- BaS2 (barium sulfide) (I4/mcm, #140): DFT (r2SCAN) lattice parameter a 6.363 Å, unit-cell edge length c 8.208 Å, mass per unit volume 4.027 g cm⁻³, avg. NN distance r_NN 2.494 Å; vs observed: BaS2 (YbS2 type, C2/c): density = 3.84 g/cm³ (single crystal, X-ray density, X-ray diffraction)
- Be2PN3 (Cmc21, #36): DFT (r2SCAN) lattice parameter a 8.428 Å, unit-cell parameter b 4.873 Å, unit-cell edge length c 4.564 Å, mass per unit volume 3.225 g cm⁻³, avg. NN distance r_NN 1.660 Å, distance from nitrogen to the closest atom in its first coordination shell 1.607 Å; vs observed: a = 8.461, b = 4.878, c = 4.569 Å (powder X-ray diffraction, on the paper's own axes)
- BSe (R-3m, #166): r2SCAN+rVV10 lattice parameter a 3.257 Å, unit-cell edge length c 21.24 Å, mass per unit volume 4.584 g cm⁻³, avg. NN distance r_NN 1.888 Å, shortest B nearest-neighbor distance 1.682 Å
- Be3ZnSe4 (beryllium zinc selenide) (P-43m, #215), under 5 GPa: hybrid DFT (HSE06) lattice parameter a 5.187 Å, mass per unit volume 4.857 g cm⁻³, avg. NN distance r_NN 2.229 Å, distance from selenium to the closest atom in its first coordination shell 2.209 Å, longest Se–X distance (X = first-shell neighbor) 2.365 Å, volumetric change -5.707 %
- TeSe2 (R-3m, #166), (0001) in-plane biaxial strain of +1%: r2SCAN+D3(BJ) lattice parameter a 3.974 Å, unit-cell edge length c 18.57 Å, mass per unit volume 5.601 g cm⁻³, avg. NN distance r_NN 2.822 Å, distance from tellurium to the closest atom in its first coordination shell 2.822 Å, longest Te–X distance (X = first-shell neighbor) 2.822 Å
- TlErTe2 (R-3m): DFT-PBEsol (remark: not the ground state; doubtful) lattice parameter a 4.389 Å, unit-cell edge length c 23.43 Å; vs observed: a = 4.43, c = 24.24 Å (α-NaFeO2 type)
- MgZrPd2 intermetallic (P4/mmm, #123): DFT-PBEsol lattice parameter a 3.050 Å, unit-cell edge length c 7.177 Å, mass per unit volume 8.165 g cm⁻³, avg. NN distance r_NN 2.777 Å
- HfV2N (P4/nmm): DFT (r2SCAN) lattice parameter a 3.172 Å, unit-cell edge length c 10.13 Å, mass per unit volume 9.592 g cm⁻³, avg. NN distance r_NN 2.217 Å
- MgLaCu2 intermetallic (Fm-3m, #225), (111) in-plane biaxial strain of +1.2%: DFT (r2SCAN) lattice parameter a 6.890 Å, mass per unit volume 5.900 g cm⁻³, avg. NN distance r_NN 2.838 Å, distance from magnesium to the closest atom in its first coordination shell 2.796 Å, longest Mg–X distance (X = first-shell neighbor) 3.047 Å, strain perpendicular to the (111) plane -1.821 %
- AgBiOTe (Cmme), at 1.5 GPa: DFT (r2SCAN) lattice parameter a 5.770 Å, unit-cell parameter b 5.735 Å, unit-cell edge length c 10.44 Å, mass per unit volume 8.855 g cm⁻³, avg. NN distance r_NN 2.526 Å, ⟨d_NN⟩ (Ag site, 6-fold coordination) 2.814 Å
- CsRbNa2Se2 (cesium rubidium sodium selenide) (P4mm, #99): DFT (r2SCAN) lattice parameter a 4.935 Å, unit-cell edge length c 8.008 Å, mass per unit volume 3.596 g cm⁻³, avg. NN distance r_NN 3.168 Å
- BaCu2Si2N (I4/mmm, #139): DFT (r2SCAN) lattice parameter a 4.084 Å, unit-cell edge length c 11.89 Å, mass per unit volume 5.600 g cm⁻³, avg. NN distance r_NN 2.142 Å